cubic perovskite rubidium germanium iodide
functional: LDA
computed smallest direct gap: 0.445 eV

hexagonal carbon dioxide in P6322
functional: PBEsol
computed smallest direct gap: 5.728 eV

ScIn3N4 in Pm-3m
functional: HSE06
computed smallest direct gap: 1.915 eV

orthorhombic LiAuS in Fddd
functional: PBE
computed smallest direct gap: 1.571 eV

anatase-type zirconium dioxide, -0.5% uniaxial deformation along [001]
functional: HSE06@PBE
computed smallest direct gap: 6.105 eV
experiment: unstrained ZrO2 (monoclinic, P21/c): smallest direct gap = 5.3 eV (electron energy loss spectroscopy)

3R-MoSSe, +1% uniaxial deformation along [11-20]
functional: PBE+D3(BJ)
computed smallest direct gap: 1.624 eV

trigonal CdZnSSe in P3m1, +3.6% uniaxial deformation along [0001]
functional: GW (G0W0@LDA)
computed smallest direct gap: 0.947 eV
experiment: Cd0.5Zn0.5S0.5Se0.5 (wurtzite, P63mc): band gap = 2.43 eV (film, 300 K, optical transmission)

Al2NP in P3m1, +1% biaxial strain in the (0001) plane
functional: HSE06
computed smallest direct gap: 0.330 eV

orthorhombic PbGe2SiO8 in Cmm2
functional: HSE03
computed smallest direct gap: 2.303 eV

LaScBr4Cl2 in Pm, -1.5% uniaxial strain along [001]
functional: HSEsol
remark: doubtful: the cell may not be fully relaxed
computed smallest direct gap: 3.577 eV

tetragonal hafnia in P42/nmc, biaxial ε_∥ = +3%, (001) plane
functional: rev-vdW-DF2
computed smallest direct gap: 4.151 eV
experiment: unstrained HfO2 (phase not stated): smallest direct gap = 5.9 eV

PbHf3O4H6 in Fm-3m, at 12 GPa
functional: mBJ
computed smallest direct gap: 2.825 eV

trigonal PbSi7C8 in P3m1
functional: GLLB-SC
computed smallest direct gap: 1.295 eV

tetragonal Rb5Cl4I in P4/mmm, at a pressure of 1.5 GPa
functional: GW (G0W0@PBEsol)
computed smallest direct gap: 6.412 eV

trigonal InGa2Al3N6 in P3m1, -1% uniaxial deformation along [0001]
functional: PBE0@PBE
computed smallest direct gap: 3.139 eV

orthorhombic Ti2N2O in Cmc21
functional: GW (G0W0@PBE)
computed smallest direct gap: 3.480 eV